## Cu4GeTe5 (R-3m)
PET-OMat-S (machine-learned potential) results
incompressibility: 66 GPa

## BaGd2Se3 (P-3m1)
PET-OMat-S (machine-learned potential) results
remark: not the ground state
incompressibility: 53 GPa

## triclinic C6H14N2O10 (P-1)
r2SCAN+D3(BJ) results
incompressibility: 20 GPa

## cubic ZnTiF6 (zinc hexafluorotitanate) (Fm-3m)
vdW-DF results
incompressibility: 71 GPa

## orthorhombic In3GaAs2Sb2 (Pmm2)
PET-MAD-S 1.6 (machine-learned potential) results
incompressibility: 50 GPa

## tetragonal RhPt8 (I4/mmm)
PBEsol results
incompressibility: 290 GPa

## NbMoSi2C4 (P3m1), P3m1 order with 30% unlike pairs
PET-OMat-S (machine-learned potential) results
incompressibility: 193 GPa

## Sn2PbCdSe4 (Cmmm)
r2SCAN results
incompressibility: 56 GPa

## tetragonal CaLiSeF (P4/nmm)
PBEsol results
incompressibility: 55 GPa

## tetragonal Pd7Cu (I4/mmm)
SevenNet-l3i5 (machine-learned potential) results
incompressibility: 158 GPa

## Sc3Ni2Ag3 (P-62m)
SevenNet-l3i5 (machine-learned potential) results
incompressibility: 99 GPa

## Ti2Nb4Ni9 (C2/m)
MACE-MPA-0 (machine-learned potential) results
incompressibility: 168 GPa

## tetragonal CrAuPd6 (P4/mmm)
MACE-MPA-0 (machine-learned potential) results
remark: not the ground state
incompressibility: 144 GPa

## orthorhombic Al3As2Sb (Immm)
HSE06 results
incompressibility: 81 GPa

## tetragonal Ce3ZnN (P4/mmm)
SevenNet-0 (machine-learned potential) results
remark: doubtful: it relaxed to a cell whose proportions differ from the given one's by over 8%
incompressibility: 67 GPa

## LaPd6Bi (P4/mmm)
r2SCAN results
incompressibility: 129 GPa

## triclinic C8H12Se4 (P-1)
rVV10 results
incompressibility: 12 GPa

## orthorhombic Cu2HgGeSe3Te (Aem2)
PET-MAD-S 1.6 (machine-learned potential) results
incompressibility: 56 GPa

## monoclinic InAl5P5Sb (Cm)
GFN1-xTB (tight binding) results
incompressibility: 70 GPa

## PtFe (R-3m)
SevenNet-l3i5 (machine-learned potential) results
incompressibility: 201 GPa
expt.: PtFe (L1_0 tetragonal, P4/mmm): bulk modulus 231 GPa (300 K, high-pressure synchrotron powder XRD)

## tetragonal NaFeP (P4/nmm)
PBEsol results
incompressibility: 57 GPa

## hexagonal MnWC2 (P63/mmc)
r2SCAN results
remark: doubtful: a missing or small moment may come from starting with too little spin, or none
incompressibility: 370 GPa

## cubic NiAlSn (F-43m)
r2SCAN results
incompressibility: 118 GPa

## tetragonal ScMnAu2 (P4/mmm)
PBEsol results
remark: not the ground state
incompressibility: 97 GPa